Calculated properties

Crystal  Space group  Case  Functional  Remark  Result  measured
magnesium cadmium sulfide MgCdS2  Cm  -  GGA-PBEsol  -  ΔE_f -1.03 eV per atom  -
vanadium disulfide  R-3m  under biaxial strain of +0.8% in the (0001) plane  TM  -  DOS within ~0.2 eV of E_F 0.452 states/eV per atom; avg. Fermi velocity v_F 3.559 10⁵ m/s; spin polarization P close to the Fermi level 1.42 %; largest atomic spin magnetic moment 0.637 μ_B  -
Cd3PbSe4  Pmmm  on the lattice of Ca3PbSe4  r2SCAN meta-GGA  -  DOS within ~0.2 eV of E_F 0.104 states/eV per atom  -
lithium strontium sulfide Li2SrS2  P-3m1  in the unit cell of Li2SrSe2  HSE06 hybrid DFT  -  calculated smallest direct gap 4.275 eV  -
Mo2CuRh  Pmm2  -  GGA-PBEsol  -  Poisson's ratio (Voigt–Reuss–Hill average) 0.343; aggregate compressional wave velocity V_P 5.993 km s⁻¹; polycrystalline shear wave velocity 2.933 km s⁻¹; Debye temperature from elastic constants 408.6 K  -
magnesium zinc oxide MgZnO2  Cmmm  biaxially strained by +1% in the (001) plane, cell otherwise fixed  GGA-PBEsol  -  calculated band gap 1.94 eV  MgZnO2 (alloy, P63mc): band gap = 4.5 eV (film)
Mn-Fe-Al compound MnFe2Al3  P4/mmm  -  PET-OMat-S (machine-learned potential)  -  lowest Γ-point phonon frequency excluding acoustic modes (imaginary reported as negative) 165.2 1/cm  -
Ag2ZnSiS4  I-4  +1.6% uniaxial strain along [110], other dimensions held  HSE06 hybrid DFT  -  lowest Γ-point phonon frequency excluding acoustic modes (imaginary reported as negative) 37.12 1/cm  -
scandium gold gallium silicide Sc3AuGa3Si2  P-62m  -  r2SCAN-L  -  DOS within ~0.2 eV of E_F 0.559 states/eV per atom  -
Hf3TaPt8  Immm  -  MACE-MPA-0 (machine-learned potential)  -  ΔE_f -0.99 eV per atom  -
Ta2TiVC4  Pmm2  -  GGA-PBEsol  -  Debye temperature from elastic constants 442.1 K  -
cadmium nitride CdN6  C2  +2.4% uniaxial deformation along [100]  r2SCAN meta-GGA  -  static dielectric constant ε_0 8.1  -
Ca-Ti-Pt-Ga compound CaTiPt2Ga  I-4m2  -  GGA-PBEsol  without LO-TO splitting  highest optical phonon frequency at Γ 260 1/cm  -
cubic perovskite CsYbCl3  -  +0.8% uniaxial deformation along [110]  r2SCAN meta-GGA  -  lowest Γ-point phonon frequency excluding acoustic modes (imaginary reported as negative) 42.03 1/cm  -
K4Na2Li2Te3Se  Fmm2  -  r2SCAN meta-GGA  -  ΔE_f -1.24 eV per atom  -
Ba-Pd-Ag-Ga compound BaPdAgGa  R3m  -  PET-OMat-S (machine-learned potential)  -  lowest Γ-point phonon frequency excluding acoustic modes (imaginary reported as negative) 59.56 1/cm  -